{"formula": "Y₃AlO₆", "sg": "R3̄", "xc": "r²SCAN", "volume [Å3/atom]": 13.1}
{"formula": "Bi₂MgMnO₆", "sg": "R3", "xc": "r2SCAN+U", "volume [Å3/atom]": 12.0}
{"formula": "Sr₂Zr₃O₈", "sg": "C2/m", "xc": "r²SCAN", "volume [Å3/atom]": 15.4}
{"formula": "Sc₃As₂", "sg": "Pnma", "xc": "r²SCAN", "volume [Å3/atom]": 20.5, "experimental value": "volume = 20.49 Å³/atom (diffraction)"}
{"formula": "LuY₃O₆", "sg": "C2", "xc": "r²SCAN", "volume [Å3/atom]": 14.7}
{"formula": "La₂CoCrO₆", "sg": "R3̄", "xc": "r2SCAN+U", "volume [Å3/atom]": 11.4}
{"formula": "Y₂TeSe₂", "sg": "Immm", "xc": "r2SCAN+rVV10", "volume [Å3/atom]": 31.6}
{"formula": "BaLaCuO₂(BO₃)", "sg": "P4bm", "xc": "r²SCAN", "volume [Å3/atom]": 13.0, "experimental value": "volume = 12.96 Å³/atom (diffraction)"}